Crystal; Space group; Functional; Volume [Å³/atom]; expt.
In5 Na1 Se10 Tl4; R-3m; r²SCAN+rVV10; 26.1; -
Hf2 Hg2 N1; P-3m1; r²SCAN; 17.6; -
B7 Cu3 O12; F-43c; r²SCAN+U; 10.7; -
orthorhombic YVO3; -; r²SCAN; 11.2; volume 11.14 Å³/atom (diffraction)
Cs3BP2; C2/c; HSEsol; 35.5; volume 36.78 Å³/atom (diffraction)
Ag3 Sb1; P6_3/mmc; r²SCAN; 19.4; Ag3 Sb1 (Pmm2): volume 18.69 Å³/atom (diffraction)
As1 Ga2 O8 V1; Amm2; r²SCAN; 11.3; -
Ni2 Pd3 Pt1; P4/mmm; r²SCAN; 13.7; -
In2GaO4(OH); Pmn21; r²SCAN; 11.3; -
Cd8 K16 O1 Te15; P-1; r²SCAN+rVV10; 36.2; -
F1 O4 P1 Sn1; C2/c; r²SCAN; 13.1; -
YIrSn2; Cmcm; rev-vdW-DF2; 21.9; -
B2 O11 Sn4; P2/c; r²SCAN; 11.4; -
Au2 Ba1 Sb2; P2_1/m; r²SCAN+rVV10; 26.3; -
LiNiBi; Pnma; r²SCAN+rVV10; 18.2; -
Ti4Co7Si4; P-4m2; r²SCAN; 12.1; -
Ga2 Ti5; Imma; GGA-PBEsol; 15.7; -
Hf4 N8 Nb1 Sc2 Zr1; P4/mmm; r²SCAN; 11.4; -
C3 Ga1 Ti2 V2; P6_3/mmc; r²SCAN; 11.0; -
KBa3GeSe3; I-43m; r²SCAN; 36.3; -
Al2 Ge1 Te1; I-42d; r²SCAN+rVV10; 26.5; -
Ir1 Mg31 O72 Ti1 V15; P3; r²SCAN; 9.9; -
MoSi2-type Au2Al; -; r²SCAN; 16.4; -
rhombohedral C60 polymer (C); -; r²SCAN+rVV10; 9.9; volume 9.95 Å³/atom (diffraction)
Cu16 Gd7 O32 Ta1; P1; r²SCAN+U; 11.2; -
ScSbS3; R-3; r²SCAN+rVV10; 23.3; -
Al1 La3 O1; Pm-3m; r²SCAN+rVV10; 25.3; -
Hf4NbC4N; Imm2; r²SCAN; 12.1; -
Ge2 Nb1; I4/mmm; r²SCAN; 16.3; -
Zr2O(AsO4)2; Cmce; r²SCAN0; 14.2; -
Ba3 O1 Zn1; I4/mcm; r²SCAN; 32.0; -
SrPb2NdGaTi3O12; P1; r²SCAN; 12.1; -